First-principles data

Within hybrid DFT (HSE06), Zr$_8$Ru$_3$Pd [P4/mmm] is found to have a mean atomic volume of 19.2 Å³ per atom.
Within DFT (r2SCAN), LaInSeTe [R3m] is found to have a mean atomic volume of 34.8 Å³ per atom.
Sr$_3$Pb$_3$N$_2$Bi$_2$ [P-3m1] (2 GPa) was studied in PET-OMat-S (machine-learned potential), where its mean atomic volume equals 27.2 Å³ per atom.
Fe3Ge [Fm-3m] (+1.5% uniaxial strain along [111]) was studied in MACE-MPA-0 (machine-learned potential), where its mean atomic volume equals 12.1 Å³ per atom. In the lab, unstrained Fe3Ge (P63/mmc) shows a volume of 12.21 Å³/atom (diffraction).
Within DFT (r2SCAN), Cu2HgSnSTe3 [Cm] (+3% uniaxial strain along [010]) is found to have a mean atomic volume of 28.2 Å³ per atom.
VS [Pnma] (-1.6% uniaxial strain along [100]) was studied in DFT (r2SCAN), where its mean atomic volume equals 13.5 Å³ per atom. In the lab, unstrained VS (Pnma) shows a volume of 14.11 Å³/atom (diffraction).
TiNbBi [P4/nmm] was studied in SCAN+rVV10, where its mean atomic volume equals 19.4 Å³ per atom.
Within PET-OMAD-S (machine-learned potential), ZnHg3S4 [R3m] is found to have a mean atomic volume of 23.7 Å³ per atom.
CdZnSSe [P2/m] was studied in SOGGA11, where its mean atomic volume equals 19.6 Å³ per atom.
Within r²SCAN+SOC, CaPdPtGe$_2$ [I-4m2] is found to have a mean atomic volume of 18.8 Å³ per atom.
V2ZrCo3 [P4/mmm] was studied in DFT (LDA), where its mean atomic volume equals 12.4 Å³ per atom.
CdZn$_5$S$_5$Se [P3m1] was studied in DFT (r2SCAN), where its mean atomic volume equals 21.0 Å³ per atom.
Within DFT (PBEsol), Ni$_3$Al [Cmmm] is found to have a mean atomic volume of 11.0 Å³ per atom.
Within DFT (r2SCAN), RhNiCu$_2$Al$_4$ [Amm2] is found to have a mean atomic volume of 12.7 Å³ per atom.
Within DFT (PBEsol), MnPt$_3$Ni$_{12}$ [P4/mmm] is found to have a mean atomic volume of 11.5 Å³ per atom.
CSe$_2$ [P-3m1] was studied in DFT (LDA), where its mean atomic volume equals 15.6 Å³ per atom.
Within DFT (r2SCAN), BaCaTaNbO$_6$ [F-43m] (uniaxial [001] strain of +1%) is found to have a mean atomic volume of 13.4 Å³ per atom.
Within DFT (PBEsol), TiV3C3 [R3m] is found to have a mean atomic volume of 10.0 Å³ per atom.
NbVReMoB4 [Amm2] was studied in DFT (r2SCAN), where its mean atomic volume equals 10.1 Å³ per atom.
Within DFT (r2SCAN), TiNb4 [C2/m] (+1.6% uniaxial strain along [100]) is found to have a mean atomic volume of 17.9 Å³ per atom.
CuGa$_2$Te$_4$ [Aem2] was studied in MACE-MPA-0 (machine-learned potential), where its mean atomic volume equals 30.4 Å³ per atom.
InC$_4$O$_2$F$_2$ [P-1] was studied in rev-vdW-DF2, where its mean atomic volume equals 13.0 Å³ per atom.
Fe3Si [Fm-3m] was studied in hybrid DFT (HSE06), where its mean atomic volume equals 11.8 Å³ per atom. In experiments on it, the volume is 11.34 Å³/atom (diffraction).
Within r²SCAN+D3(BJ), rocksalt InTe is found to have a mean atomic volume of 29.3 Å³ per atom. In experiments on InTe (Fm-3m), the volume is 29.22 Å³/atom (diffraction).
CoPtNi$_6$ [P-6m2] was studied in r²SCAN+rVV10, where its mean atomic volume equals 11.2 Å³ per atom.
Within PET-OMat-S+D3(BJ) (machine-learned potential), CO$_2$ [R-3c] (1 GPa) is found to have a mean atomic volume of 13.8 Å³ per atom. Measurements on CO2 (Pa-3) at ambient pressure find a volume of 14.82 Å³/atom (150 K, diffraction).
Fr$_2$AsOF$_5$ [I4mm] was studied in r²SCAN+D4, where its mean atomic volume equals 21.4 Å³ per atom.
cristobalite-like GeSe$_2$ [I-42d] was studied in B3PW91, where its mean atomic volume equals 29.1 Å³ per atom.
EuNi2In2 [C2/m] was studied in hybrid DFT (HSE06), where its mean atomic volume equals 21.0 Å³ per atom.
SrPbZn₂Cl₈ [I-4, no. 82] was studied in DFT (PBEsol), where its mean atomic volume equals 24.7 Å³ per atom.
Within DFT (PBEsol), Ag$_2$CuNTe$_4$ [P-42$_1$m] is found to have a mean atomic volume of 24.7 Å³ per atom.
Sn$_4$SiCGe$_4$ [P1] was studied in PET-OMat-S+D3(BJ) (machine-learned potential), where its mean atomic volume equals 23.9 Å³ per atom.